Calculated properties

DFT-r2SCAN predicts that intermetallic MgZn5 in P-6m2 (cell parameters taken from MgAl5) has a c-axis resistivity–mean free path product of 7.550 10⁻¹⁶ Ω m².
DFT (LDA) gives intermetallic TaMo3 in P4/mmm an average volume per atom of 15.5 Å3/atom.
DFT-PBEsol predicts that intermetallic PtAu3 in Pmmm has an average volume per atom of 16.5 Å3/atom.
rVV10 predicts that AuSeCl in P-1 (cell parameters taken from AuSCl) has a frequency of the lowest Γ-point optical mode (negative values denote imaginary frequencies) of 45.11 cm⁻¹.
DFT (LDA) gives RuPt in I41/amd (remark: doubtful: it includes the strain energy of another functional's geometry) a ΔHf of 0.03 eV per atom.
DFT-HSE06 gives intermetallic HfZr4Ag in P4/mmm an elastic modulus C33 of 134.1 GPa, an elastic modulus C44 of 68.41 GPa, a Hill-averaged Poisson ratio of 0.293, a polycrystalline longitudinal elastic wave velocity vl of 4.441 km/s, an isotropic aggregate VS of 2.401 km/s and an elastic-constant Debye temperature TD of 283.7 K.
PET-MAD-S 1.6 (machine-learned potential) predicts that magnesium cadmium sulfide (MgCd3S4) in P-43m has an excess enthalpy over a mechanical mixture of F-43m MgS and F-43m CdS of -1.142 meV/atom.
PET-OMat-S (machine-learned potential) gives gupeiite (triiron silicide) (uniaxial [001] strain of -2.4%, laterally clamped) a frequency of the lowest Γ-point optical mode (negative values denote imaginary frequencies) of 263.2 cm⁻¹.
DFT-r2SCAN gives manganese copper nitride in P-4m2 an electronic density of states near the Fermi level (within about 0.4 eV) of 0.516 states/eV per atom, a maximum phonon frequency at Γ (simulation cell) of 672.3 cm⁻¹ and a maximum site-projected spin moment of 3.362 μ_B. Measurements on Mn3CuN (tetragonal, P4/mmm) find an ordered moment of 2.85 μB (for Mn, Mn I and II sites, approximate).
PET-MAD-S 1.6 (machine-learned potential) gives zirconium scandium vanadium germanide (Zr3ScV4Ge4) in I4mm a frequency of the lowest Γ-point optical mode (negative values denote imaginary frequencies) of 105.0 cm⁻¹.
r²SCAN+SOC gives intermetallic Ta2CrCu in Fm-3m an electronic density of states near the Fermi level (within about 0.2 eV) of 0.722 states/eV per atom.
DFT-HSE06 predicts that strontium gadolinium oxide (SrGdO4) in Cm (remark: doubtful: the cells may be in different spin or electronic states, so their differences needn't come from the stated change; without LO-TO splitting) has a highest optical phonon frequency at Γ of 1286 cm⁻¹.
r²SCAN+rVV10 predicts that copper tin oxide (CuSn3O4) in Amm2 has a ΔHf of -1.18 eV per atom.
DFT-r2SCAN gives silver indium chloride (AgInCl4) in I-4 (at 3 gigapascals) a unit-cell parameter a of 5.292 Å, a c of 10.79 Å, a ρ_calc of 4.005 g/cm3, an average distance from each atom to its closest neighbor of 2.397 Å, a smallest first-neighbour distance of indium of 2.372 Å and a longest In bond length in the first coordination shell of 2.372 Å.
SevenNet-0 (machine-learned potential) gives InGaSe2 in P-1 a bulk modulus B of 14 GPa.
PET-MAD-S 1.6 (machine-learned potential) gives intermetallic SnPb3 in P-4m2 a maximum phonon frequency at Γ (simulation cell) of 147.6 cm⁻¹ and a ΔE_mix vs. Fd-3m Sn and Fd-3m Pb of 14.36 meV/atom.
PET-OMAD-S (machine-learned potential) predicts that WAlO4 in Cmmm (-2% biaxial strain in the (001) plane) has an average volume per atom of 9.7 Å3/atom. Measurements on unstrained WAlO4 (C2/m) find a volume of 9.78 Å³/atom (diffraction).
PET-OMAD-S (machine-learned potential) gives Cd2Zn2Se3Te in R3m an elastic modulus C44 of 16.17 GPa, a Hill-averaged Poisson ratio of 0.341, a polycrystalline longitudinal elastic wave velocity vl of 3.730 km/s, an isotropic aggregate VS of 1.833 km/s and an elastic-constant Debye temperature TD of 205.2 K.
DFT-r2SCAN predicts that B2 nickel monoaluminide has an average volume per atom of 11.7 Å3/atom. In the lab, it shows a volume of 11.96 Å³/atom (diffraction).
DFT-HSE06 predicts that CV2 in P-3m1 (uniaxial [11-20] strain of +2.4%, laterally clamped) (remark: without LO-TO splitting) has a highest optical phonon frequency at Γ of 705 cm⁻¹.
DFT (LDA) predicts that TbOF in P4/nmm has a theoretical E_gap of 0.00 eV.
DFT-HSE06 gives cadmium mercury beryllium telluride (CdHg2BeTe4) in I-4 an average volume per atom of 31.5 Å3/atom.
WC predicts that intermetallic Mg4LaCd in P4/mmm (remark: without LO-TO splitting) has a highest optical phonon frequency at Γ of 247 cm⁻¹.
DFT-r2SCAN gives In2Ga2P2SbAs in P2 (remark: doubtful: the gap is so narrow that the bands may be inverted) a direction-averaged hole mass mh (harmonic mean) of 0.086 m0.
DFT-PBEsol gives MgCuAl in Cmcm a polycrystalline longitudinal elastic wave velocity vl of 6.035 km/s, an isotropic aggregate VS of 3.517 km/s and an elastic-constant Debye temperature TD of 459.3 K.
mBEEF gives mercury indium selenide in P-42m a theoretical minimum vertical band gap of 1.069 eV. As measured, HgIn2Se4 (I-4) has a band gap of 1.58 eV (experimental column of Table 2).
PET-OMat-S (machine-learned potential) gives nickel germanide (Ni7Ge) in Fm-3m ((001)-plane biaxial strain: +1.2%) (remark: without LO-TO splitting) a highest optical phonon frequency at Γ of 295 cm⁻¹.
PBEsol+DMFT gives tungsten molybdenum silicide (WMoSi4) in P4/nmm a long-time d-shell moment in the paramagnet (maximum over sites) of 0.000 μ_B, a largest instantaneous d-shell magnetic moment of 1.663 μ_B and a quasiparticle mass enhancement factor m*/mb of 1.028.
PET-OMat-S (machine-learned potential) gives C49 titanium disilicide (uniaxial [001] strain of +4.5%, laterally clamped) a frequency of the lowest Γ-point optical mode (negative values denote imaginary frequencies) of 172.1 cm⁻¹.
DFT-PBEsol gives calcium magnesium selenide (CaMgSe2) in P4/mmm ((100)-plane biaxial strain: -0.5%) an average volume per atom of 22.7 Å3/atom.
WC gives ZrTa3B4 in Pmm2 an electronic density of states near the Fermi level (within about 0.2 eV) of 0.231 states/eV per atom.
DFT-r2SCAN predicts that Ac4N2O3 in C2/m (remark: without LO-TO splitting) has a highest optical phonon frequency at Γ of 542 cm⁻¹.